Task: estimate the HSE12s result for ZnHgBeTe$_3$ (Imm2, No. 44).
Answer: computed E$_g$ (direct) 1.715 eV

Task: estimate the GW (G₀W₀@r2SCAN) result for GaAuScLi (F-43m, No. 216).
Answer: computed E$_g$ (direct) 1.486 eV

Q: What does HSE06 give for RbPBr$_6$ (C2/m, No. 12) (ε$_{biax}$ = +3% in the (001) plane)?
A: The computed E$_g$ (direct) is 1.764 eV, the E$_{strained}$ − E$_{unstrained}$ is 1.009 meV per atom and the mean in-plane stress σ$_∥$ (positive = tensile) is 0.120 GPa.

Q: What does PBEsol0 give for cesium trichlorostannate (CsSnCl$_3$) (I4/mcm, No. 140)?
A: The computed E$_g$ (direct) is 1.972 eV.
When CsSnCl3 (cubic perovskite, Pm-3m) is measured, the band gap is 2.83 eV (powder, 300 K, UV-visible diffuse reflectance).

Task: estimate the HSE06 result for Al$_2$MgSe$_4$ (I-42m, No. 121).
Answer: computed E$_g$ (direct) 3.146 eV, Hill shear modulus 19.90 GPa, E$_{VRH}$ 51.02 GPa, C11 60.68 GPa, C12 44.67 GPa and C13 23.99 GPa

Task: estimate the HSE06 result for germanium oxide (GeO$_2$) (P1, No. 1).
Answer: computed E$_g$ (direct) 5.699 eV
Experimentally, GeO2 (rutile, P42/mnm) has a band gap of 4.68 eV (10 K, optical absorption).

Task: estimate the DD-RSH-CAM result for LiSO3F (C2/m) (+1.5% biaxial strain in the (001) plane).
Answer: computed E$_g$ (direct) 12.04 eV

Q: What does GAM give for ordered Cs$_{0.5}$Li$_{0.5}$S (Imm2, No. 44)?
A: The computed E$_g$ (direct) is 1.646 eV.

Q: What does PBEsol give for ZrNa$_2$K$_2$Se$_4$ (C2/m, No. 12)?
A: The computed E$_g$ (direct) is 0.919 eV.

Task: estimate the HSE06 result for GaYN$_2$ (P2/m, No. 10).
Answer: computed E$_g$ (direct) 2.037 eV, Hill shear modulus 85.88 GPa, E$_{VRH}$ 222.0 GPa, Poisson's ratio (Voigt–Reuss–Hill average) 0.292, speed of sound (longitudinal, polycrystalline) 6.754 km s⁻¹ and polycrystalline transverse sound velocity 3.658 km s⁻¹

Q: What does HSE06 give for RbKZn2As2 (P-3m1) (on the lattice of RbKZn2P2)?
A: The computed E$_g$ (direct) is 1.216 eV.

Q: What does r2SCAN+D3(BJ)-ATM give for Cd$_2$MgS$_3$ (P3m1, No. 156) (ε$_{biax}$ = -2% in the (0001) plane)?
A: The computed E$_g$ (direct) is 1.921 eV.

Q: What does B3LYP give for Cu$_2$GeSSe$_2$ (Cmc2$_1$, No. 36) (ε$_{biax}$ = +2.4% in the (010) plane)?
A: The computed E$_g$ (direct) is 1.018 eV.

Task: estimate the r²SCAN result for PtRb$_2$Te$_2$ (Immm, No. 71).
Answer: computed E$_g$ (direct) 1.640 eV

Task: estimate the HSE06 result for cubic CsO$_4$Cl (F-43m, No. 216).
Answer: computed E$_g$ (direct) 7.357 eV

Task: estimate the PBEsol result for AlGa$_2$InP$_4$ (Pmm2, No. 25).
Answer: computed E$_g$ (direct) 1.443 eV